Benchmark for alpha-Fe2O3

Density. Experiment gives 5.1 g/cm³ (293 K) and 5.2 g/cm³ (haematite). Calculations give 5.27 g/cm³ with r2SCAN+U+rVV10, 5.32 g/cm³ with r2SCAN, 5.56 g/cm³ with PBEsol, 5.29 g/cm³ with PBE0, 5.23 g/cm³ with r2SCAN+U, 5.07 g/cm³ with PBE+U, 5.28 g/cm³ with HSE06, 5.36 g/cm³ with HSE06+D3, 5.214 g/cm³ with PBE, 5.36 g/cm³ with r2SCAN+rVV10 and 5.32 g/cm³ with r2SCANh.

Poisson's ratio. Experiment gives 0.28 (hematite), 0.27 (hematite, approximate) and 0.311 (298 K). Calculations give 0.307 with AM05, 0.32 with LDA, 0.318 with r2SCAN+D3, 0.315 with r2SCAN, 0.315 with HSEsol, 0.31 with r2SCAN+U, 0.311 with PBEsol, 0.323 with PBE, 0.317 with optB88-vdW, 0.314 with PBE0, 0.313 with HSE06+D3, 0.313 with HSE06, 0.315 with r2SCANh and 0.322 with rVV10.

Cohesive energy. Experiment gives 2404.3 kJ/mol, or 4.9838 eV per atom (298 K), 5.04 eV per atom (heats of formation) and 4.9479 eV per atom (hexagonal, 0 K). Calculations give 4.86 eV/atom with PBE, 5.26 eV/atom with r2SCAN, 5.41 eV/atom with r2SCAN+rVV10 and 4.86 eV/atom with the RPA on formation and cohesion (on r2SCAN's orbitals).

Lattice constant c. In the lab it is 13.772 Å, 13.749 Å (α, corundum, 298 K) and 13.824 Å (hematite, powder XRD Rietveld). Calculations give 13.64 Å with PBEsol, 14.04 Å with RPBE, 13.88 Å with rVV10, 14.05 Å with BLYP, 13.87 Å with PBE, 13.06 Å with MS2, 13.91 Å with LAK, 13.72 Å with r2SCAN+D3, 13.73 Å with r2SCANh, 13.75 Å with HSE06, 13.77 Å with r2SCAN, 13.9 Å with B3LYP, 13.08 Å with LDA and 13.75 Å with PBE0.

Grüneisen parameter at 300 K. In the lab it is 1.99 (hematite, 298 K) and 1.981 (α-Al2O3 type (trigonal), polycrystal, 298 K, resonance). Calculations give 1.53 with r2SCAN, quasi-harmonic to first order.

C66. In the lab it is 93.5 GPa (hematite, single crystal). Calculations give 80 GPa with revTPSS, 121 GPa with LDA, 68.5 GPa with BLYP, 74.7 GPa with revPBE+D3, 78.3 GPa with optB86b-vdW, 97.4 GPa with PBE0, 106 GPa with r2SCAN0, 70.2 GPa with revPBE, 78.7 GPa with vdW-DF-cx, 97.5 GPa with HSE06, 77.7 GPa with PBEsol, 91.9 GPa with r2SCAN, 73.1 GPa with PBE and 67.2 GPa with vdW-DF2.

Young's modulus. In the lab it is 275 GPa (hematite), 228 GPa (298 K) and 200 GPa (hematite, approximate). Calculations give 197 GPa with optB86b-vdW, 336 GPa with MS2, 247 GPa with HSE06, 198 GPa with PBEsol, 170 GPa with revPBE, 330 GPa with LDA, 189 GPa with PBE+D3, 164 GPa with BLYP, 248 GPa with r2SCANh, 192 GPa with optB88-vdW, 196 GPa with vdW-DF3-opt2, 179 GPa with BEEF-vdW, 181 GPa with PBE and 230 GPa with r2SCAN.

Bulk modulus. Measurements give 228 GPa (haematite, 298 K, K' fixed at 4.0). Calculations give 169 GPa with AM05, 172 GPa with revPBE+D3, 203 GPa with B3LYP, 175 GPa with PBE+D3, 227 GPa with HSE06+D3, 220 GPa with HSE06, 211 GPa with r2SCAN, 187 GPa with revTPSS, 215 GPa with r2SCAN+rVV10, 306 GPa with LDA, 163 GPa with revPBE, 168 GPa with BEEF-vdW, 171 GPa with PBE and 221 GPa with PBE0.

Volume. In the lab it is 10.06 Å³/atom (diffraction), 10.09 Å³/atom (diffraction) and 10.04 Å³/atom (diffraction). Calculations give 10.28 Å³/atom with B3LYP, 9.78 Å³/atom with HSEsol, 8.16 Å³/atom with LDA, 10.03 Å³/atom with HSE06, 9.96 Å³/atom with r2SCAN, 10.17 Å³/atom with PBE, 9.98 Å³/atom with revPBE+D3, 10.03 Å³/atom with PBE0, 10.91 Å³/atom with MACE-MPA-0 (machine-learned potential), 9.53 Å³/atom with PBEsol, 10.29 Å³/atom with BEEF-vdW, 9.504 Å³/atom with rigid-ion Morse (force field), 9.75 Å³/atom with vdW-DF3-opt2 and 10.13 Å³/atom with rVV10.

Electronic dielectric constant. In the lab it is 7 (α, in the basal plane, 298 K, infrared-active phonon modes) and 6.7 (α, along c, 298 K, infrared-active phonon modes). Calculations give 6.1 with HSE06, on the structure from r2SCAN+U, 6.39 with r2SCAN+U with independent particles and r2SCAN+U's gap, 5.58 with r2SCAN+U shifted to the HSE06 gap, 6.1 with HSE06 and 8.91 with PBEsol+U.